Experiment gives BaFeO3 (R3m) a volume of 13.08 Å³/atom (293 K, diffraction). With r2SCAN+U, we obtain for BaFeO₃ (P6₃mc, hexagonal) a V/N of 13.1 Å3/atom.
Measurements on Na2AuSb (Cmcm) find a volume of 25.62 Å³/atom (diffraction). Calculations on Na₂AuSb (Cmcm, orthorhombic) with r2SCAN yield a V/N of 25.7 Å3/atom.